Calculated properties

Q: What does r2SCAN+rVV10 give for Bi24VSb7Te48 in P1 (remark: the magnetic order is undecided)?
A: The site magnetic moment (max.) is 2.06 μ_B, the μ_0M_s is 0.01 T and the energy change from FM to the most stable non-FM ordering is 0.0 meV per magnetic atom.

Task: estimate the DFT (r2SCAN) result for Nd5Ir2Pb in I4/mcm (remark: 4f moments left out; the magnetic order is undecided).
Answer: site magnetic moment (max.) 0.04 μ_B, μ_0M_s 0.03 T and spin polarization ratio at the Fermi energy (absolute value) 4 %

Q: What does DFT (r2SCAN) give for PbNiF4 in P21/c?
A: The site magnetic moment (max.) is 1.69 μ_B, the μ_0M_s is 0.00 T and the energy change from FM to the most stable non-FM ordering is -44 meV per magnetic atom.

Q: What does r2SCAN+U give for Rb7KNa4Ce4F24 in P1 (remark: the magnetic order is undecided)?
A: The site magnetic moment (max.) is 0.93 μ_B, the μ_0M_s is 0.06 T and the energy change from FM to the most stable non-FM ordering is 0.0 meV per magnetic atom.

Q: What does DFT (r2SCAN) give for V7OsSc8O32 in C2?
A: The site magnetic moment (max.) is 1.20 μ_B, the μ_0M_s is 0.00 T and the energy change from FM to the most stable non-FM ordering is -7 meV per magnetic atom.

Q: What does PBE0 give for FeGa8Si7O28 in P1 (remark: the magnetic order is undecided)?
A: The site magnetic moment (max.) is 3.04 μ_B and the μ_0M_s is 0.09 T.

Q: What does r2SCAN+rVV10 give for InAc2Te in Cmcm?
A: The site magnetic moment (max.) is 0.08 μ_B, the μ_0M_s is 0.00 T, the spin polarization ratio at the Fermi energy (absolute value) is 0.00 % and the energy change from FM to the most stable non-FM ordering is -6 meV per magnetic atom.

Task: estimate the DFT (r2SCAN) result for Ga4Co2Mn in R-3m.
Answer: site magnetic moment (max.) 3.29 μ_B, μ_0M_s 0.00 T, spin polarization ratio at the Fermi energy (absolute value) 0.00 % and energy change from FM to the most stable non-FM ordering -22 meV per magnetic atom

Q: What does DFT (r2SCAN) give for Li2MnN2 in Ibam?
A: The site magnetic moment (max.) is 1.55 μ_B and the μ_0M_s is 0.00 T.

Q: What does r2SCAN+rVV10 give for Cd8Zn3ReTe12 in P1?
A: The site magnetic moment (max.) is 2.95 μ_B, the μ_0M_s is 0.00 T and the energy change from FM to the most stable non-FM ordering is -18.9 meV per magnetic atom.

Q: What does DFT (r2SCAN) give for Ca2AlTiO5 in Ima2 (remark: the magnetic order is undecided)?
A: The site magnetic moment (max.) is 0.64 μ_B, the μ_0M_s is 0.11 T, the spin polarization ratio at the Fermi energy (absolute value) is 95 % and the energy change from FM to the most stable non-FM ordering is 0.0 meV per magnetic atom.

Task: estimate the hybrid DFT (HSE06) result for VFeO4-IV.
Answer: site magnetic moment (max.) 3.93 μ_B, μ_0M_s 0.00 T and energy change from FM to the most stable non-FM ordering -23 meV per magnetic atom
As measured, VFeO4 (P-1) has an ordered moment of 4.51 μB (for Fe, the largest of three sites, along the ellipse's major axis, at 2 K, by neutron diffraction).

Q: What does r2SCAN+U give for MnZnTeO6 in P-31c?
A: The site magnetic moment (max.) is 2.59 μ_B, the μ_0M_s is 0.00 T and the energy change from FM to the most stable non-FM ordering is -2 meV per magnetic atom.

Task: estimate the r2SCAN+U result for perovskite MnTbO3 (remark: 4f moments left out).
Answer: site magnetic moment (max.) 3.34 μ_B, μ_0M_s 0.82 T and energy change from FM to the most stable non-FM ordering 4 meV per magnetic atom

Task: estimate the DFT (r2SCAN) result for ThCeCN in R3m (remark: the magnetic order is undecided).
Answer: site magnetic moment (max.) 0.45 μ_B, μ_0M_s 0.00 T, spin polarization ratio at the Fermi energy (absolute value) 0.00 % and energy change from FM to the most stable non-FM ordering -1 meV per magnetic atom

Task: estimate the r2SCAN+rVV10 result for SnCo2Dy6 in Immm (remark: 4f moments left out).
Answer: site magnetic moment (max.) 0.96 μ_B, μ_0M_s 0.00 T and spin polarization ratio at the Fermi energy (absolute value) 0.00 %

Q: What does r2SCAN+U give for Mn2Ge3O8 in P4332?
A: The site magnetic moment (max.) is 4.06 μ_B, the μ_0M_s is 0.00 T and the energy change from FM to the most stable non-FM ordering is -27 meV per magnetic atom.

Task: estimate the DFT (r2SCAN) result for V5Se8 in C2/m.
Answer: site magnetic moment (max.) 1.89 μ_B, μ_0M_s 0.40 T, spin polarization ratio at the Fermi energy (absolute value) 100 % and energy change from FM to the most stable non-FM ordering 14 meV per magnetic atom

Q: What does DFT (r2SCAN) give for Ni5Mn2Ge in P4/mmm?
A: The site magnetic moment (max.) is 3.60 μ_B, the μ_0M_s is 0.04 T, the spin polarization ratio at the Fermi energy (absolute value) is 16 % and the energy change from FM to the most stable non-FM ordering is -156 meV per magnetic atom.

Task: estimate the DFT (r2SCAN) result for Ag15Ti in Pmmm.
Answer: site magnetic moment (max.) 0.99 μ_B, μ_0M_s 0.00 T, spin polarization ratio at the Fermi energy (absolute value) 0.00 % and energy change from FM to the most stable non-FM ordering -25.2 meV per magnetic atom

Q: What does DFT (r2SCAN) give for V6PdGa in Pm-3?
A: The site magnetic moment (max.) is 0.84 μ_B, the μ_0M_s is 0.00 T, the spin polarization ratio at the Fermi energy (absolute value) is 0.00 % and the energy change from FM to the most stable non-FM ordering is -14 meV per magnetic atom.

Q: What does DFT (r2SCAN) give for MnRb2As2 in Ibam (remark: the magnetic order is undecided)?
A: The site magnetic moment (max.) is 3.42 μ_B, the μ_0M_s is 0.21 T, the spin polarization ratio at the Fermi energy (absolute value) is 100 % and the energy change from FM to the most stable non-FM ordering is 3 meV per magnetic atom.

Task: estimate the DFT (r2SCAN) result for FeVB in Pnma.
Answer: site magnetic moment (max.) 1.88 μ_B, μ_0M_s 0.76 T, spin polarization ratio at the Fermi energy (absolute value) 3 % and energy change from FM to the most stable non-FM ordering 26 meV per magnetic atom

Q: What does DFT (r2SCAN) give for Zr3Rh in I-42m (remark: the magnetic order is undecided)?
A: The site magnetic moment (max.) is 0.13 μ_B, the μ_0M_s is 0.04 T, the spin polarization ratio at the Fermi energy (absolute value) is 6 % and the energy change from FM to the most stable non-FM ordering is 2 meV per magnetic atom.

Q: What does r2SCAN0 give for Sn8AgSr7F48 in I4/mmm (remark: the magnetic order is undecided)?
A: The site magnetic moment (max.) is 0.72 μ_B and the μ_0M_s is 0.01 T.

Q: What does r2SCAN0 give for Rb16Hg7NiF32 in Pmmm (remark: the magnetic order is undecided)?
A: The site magnetic moment (max.) is 1.78 μ_B and the μ_0M_s is 0.02 T.

Q: What does DFT (r2SCAN) give for BiCrO3 in Pnma?
A: The site magnetic moment (max.) is 2.38 μ_B, the μ_0M_s is 0.00 T and the energy change from FM to the most stable non-FM ordering is -39 meV per magnetic atom.
When BiCrO3 (C2/c) is measured, the saturation moment per atom is 0.01 μB (in a saturating field, approximate weak net moment of antiferromagnet, below 120 K). When BiCrO3 (monoclinic distorted perovskite, C2/c) is measured, the ordered moment is 2.55 μB (powder, for Cr, neutron diffraction).

Q: What does DFT (PBEsol) give for CoFeSi2 in P2_1?
A: The site magnetic moment (max.) is 0.65 μ_B, the μ_0M_s is 0.27 T, the spin polarization ratio at the Fermi energy (absolute value) is 41 % and the energy change from FM to the most stable non-FM ordering is 15 meV per magnetic atom.

Task: estimate the DFT (r2SCAN) result for gamma′-PtFe3N.
Answer: site magnetic moment (max.) 2.66 μ_B, μ_0M_s 1.79 T, spin polarization ratio at the Fermi energy (absolute value) 71 % and energy change from FM to the most stable non-FM ordering 94 meV per magnetic atom
In experiments on it, the saturation moment per atom is 1.55 μB.

Q: What does r2SCAN+U give for Ni2MgO4 in I4_1/amd?
A: The site magnetic moment (max.) is 0.98 μ_B, the μ_0M_s is 0.33 T and the energy change from FM to the most stable non-FM ordering is 4 meV per magnetic atom.

Task: estimate the DFT (r2SCAN) result for CuNi4Nd in Cmmm (remark: 4f moments left out; the magnetic order is undecided).
Answer: site magnetic moment (max.) 0.28 μ_B, μ_0M_s 0.11 T, spin polarization ratio at the Fermi energy (absolute value) 39 % and energy change from FM to the most stable non-FM ordering 1 meV per magnetic atom

Task: estimate the DFT (r2SCAN) result for ZrCe2N3 in Immm (remark: the magnetic order is undecided).
Answer: site magnetic moment (max.) 0.40 μ_B, μ_0M_s 0.14 T, spin polarization ratio at the Fermi energy (absolute value) 33 % and energy change from FM to the most stable non-FM ordering 1 meV per magnetic atom